{"compound": "monoclinic InScY2N4", "space_group": "Cm", "system": "-2.25% uniaxial strain along [100], other dimensions held", "method": "PBE", "hole mass (harmonic mean over directions) [m_e]": 0.622, "energy relative to the unstrained cell [meV/atom]": 7.264, "uniaxial stress, positive in tension [GPa]": -7.493}
{"compound": "monoclinic Sn2VMoSe8", "space_group": "P2/m", "system": "at 6 GPa", "method": "rev-vdW-DF2", "longest distance from V to its first shell of neighbours [Å]": 2.485, "change in volume [%]": -9.975}
{"compound": "CuPt-ordered InGaSb2", "space_group": "R3m", "system": "at 4 GPa", "method": "r2SCAN", "remark": "without LO-TO splitting", "highest zone-center phonon frequency [cm⁻¹]": 227}
{"compound": "NiCu", "space_group": "C2/m", "method": "r2SCAN", "mean Fermi velocity [10⁵ m/s]": 2.432}
{"compound": "tetragonal CuBiSeO", "space_group": "P4/nmm", "method": "vdW-DF", "volume [Å³ per atom]": 19.0}
{"compound": "hexagonal iron monosilicide", "space_group": "P63/mmc", "system": "started as NiAs type", "method": "PBEsol", "remark": "doubtful", "net magnetic moment [μB per atom]": 0.16, "measured": "FeSi (phase not stated): saturation moment per atom = 0.1 μB (5 K, disordered alloy, per Fe atom, magnetisation measurements)"}
{"compound": "monoclinic SnGe2O6", "space_group": "C2", "method": "PET-OMat-S (machine-learned potential)", "volume [Å³ per atom]": 15.6}
{"compound": "rhombohedral Ga2Al3P5", "space_group": "R3m", "method": "PET-OMat-S (machine-learned potential)", "volume [Å³ per atom]": 20.9}
{"compound": "FePdCo2", "space_group": "I4/mmm", "system": "-2.4% biaxial strain in the (001) plane", "method": "PBEsol", "volume [Å³ per atom]": 11.6}
{"compound": "hexagonal TeSbBr", "space_group": "P-6m2", "method": "rev-vdW-DF2", "calculated band gap [eV]": 0.00}
{"compound": "Na2SnWO6", "space_group": "R-3", "method": "HSE06@PBE", "calculated band gap [eV]": 4.70}
{"compound": "β-Si3N4", "space_group": "P63/m", "system": "+3.6% uniaxial strain along [1-100]", "method": "r2SCAN", "remark": "doubtful", "mean electron effective mass [electron masses]": 0.68, "measured": "Si3N4 (amorphous): electron mass = 0.5 m_e (film, approximate value)"}
{"compound": "monoclinic Ge3Si", "space_group": "Cm", "method": "Tersoff (force field)", "volume [Å³ per atom]": 21.9}
{"compound": "B2 cesium chloride", "system": "at 1.5 GPa", "method": "PBEsol", "static dielectric constant": 7.0, "measured": "CsCl (CsCl structure, Pm-3m) at ambient pressure: static permittivity = 6.98 (300 K)"}
{"compound": "alpha-GeTe", "space_group": "R3m", "system": "+1% biaxial strain in the (0001) plane", "method": "PET-OMat-S (machine-learned potential)", "lowest optical phonon at the zone centre (negative if imaginary) [cm⁻¹]": 88.96}
{"compound": "HfSiO4", "space_group": "Cmmm", "method": "PBE", "hole mass (harmonic mean over directions) [m_e]": 1.804, "shear modulus (Hill average) [GPa]": 128.9, "Young's modulus (Hill average) [GPa]": 327.4, "measured": "HfSiO4 (I41/amd): Young's modulus = 297 GPa (powder, nanoindentation)"}
{"compound": "tetragonal Ge9Si", "space_group": "I-4m2", "method": "PET-MAD-S 1.6 (machine-learned potential)", "lowest optical phonon at the zone centre (negative if imaginary) [cm⁻¹]": 59.30}
{"compound": "GaInSe2", "system": "two-dimensional (2D) nanosheet", "method": "PBEsol+D3", "remark": "doubtful", "electron affinity [eV]": 4.35}
{"compound": "orthorhombic HgSrPBr", "space_group": "Pmm2", "system": "+1% uniaxial strain along [001]", "method": "PBE", "remark": "without LO-TO splitting", "highest zone-center phonon frequency [cm⁻¹]": 332}
{"compound": "rhombohedral AuPd", "space_group": "R-3m", "system": "+0.8% biaxial strain in the (0001) plane", "method": "PET-MAD-S 1.6 (machine-learned potential)", "volume [Å³ per atom]": 16.4}
{"compound": "monoclinic PtTiTe4", "space_group": "P2/m", "method": "rev-vdW-DF2", "lattice constant a [Å]": 5.995, "lattice constant b [Å]": 3.947, "lattice constant c [Å]": 6.755, "density [g/cm³]": 7.825, "mean distance to the nearest neighbour [Å]": 2.736, "β of the conventional cell [°]": 90.49}
{"compound": "orthorhombic aluminum antimonide", "space_group": "Cmcm", "system": "+3% uniaxial strain along [010]", "method": "revPBE", "density of states within about 0.2 eV of the Fermi level [states/eV per atom]": 0.429, "uniaxial stress, positive in tension [GPa]": 0.310}
{"compound": "NaBa3BiO6", "space_group": "R-3c", "method": "LDA", "mean electron effective mass [electron masses]": 0.50}
{"compound": "CoNiGeSi", "space_group": "P21", "method": "PW91", "density of states at the Fermi level [states/eV per atom]": 0.486}